Computed values

Within HSE06, Zr2Mo3Al (space group R-3m) is found to have a mean density of states in a window of roughly ±0.2 eV centred on EF of 0.737 states/eV per atom.

Within SevenNet-0 (machine-learned potential), TiV3C2 (space group P3m1) is found to have a K0 of 163 GPa.

PdCu (space group R-3m) was studied in PET-OMat-S (machine-learned potential), where its average volume per atom equals 14 Å3/atom. In experiments on PdCu (Pm-3m), the volume is 13.34 Å³/atom (diffraction).

RuPtGa2 (space group P4/mmm) was studied in LDA, where its ΔEf equals -0.5 eV/atom.